Crystal & Symmetry & System & Theory & Remark & Result & experiment \\
\hline
zirconium titanium oxide (ZrTiO$_4$) & No. 65 & ε$_{biax}$ = +1% in the (001) plane & DFT (PBE) & - & lattice parameter a 6.775 Å; b 6.847 Å; lattice parameter c 3.113 Å; volumetric mass density 4.670 g/cm³; avg. NN distance r$_{NN}$ 2.017 Å; minimum distance from Ti to its nearest neighbors 1.999 Å & unstrained ZrTiO4 (orthorhombic, Pbcn): density 5.15 g/cm³ (theoretical density from unit cell) \\
Fe2Pt2PdNi3 & Pmm2 & -1.5% uniaxial strain along [001] & DFT (PBEsol) & - & lattice parameter a 3.652 Å; b 3.727 Å; lattice parameter c 7.323 Å; volumetric mass density 13.07 g/cm³; avg. NN distance r$_{NN}$ 2.550 Å; minimum distance from Ni to its nearest neighbors 2.535 Å & - \\
cadmium zinc tin oxide (CdZnSnO$_4$) & No. 51 & +3% uniaxial strain parallel to [001] & DFT (PBEsol) & - & lattice parameter a 6.097 Å; b 3.238 Å; lattice parameter c 9.219 Å; volumetric mass density 6.577 g/cm³; avg. NN distance r$_{NN}$ 2.041 Å; minimum distance from Sn to its nearest neighbors 1.996 Å & - \\
magnetite (Fe$_3$O$_4$) & - & +2.4% uniaxial strain parallel to [111] & DFT (PBE) & not the ground state & lattice parameter a 8.547 Å; volumetric mass density 4.929 g/cm³; avg. NN distance r$_{NN}$ 1.983 Å; minimum distance from Fe to its nearest neighbors 1.940 Å; largest Fe–ligand distance in the first coordination shell 2.086 Å; average transverse strain -0.695 % & unstrained Fe3O4 (Fd-3m): density 5.18 g/cm³ (298 K); unstrained Fe3O4 (inverse spinel, Fd-3m): a = 8.394 Å \\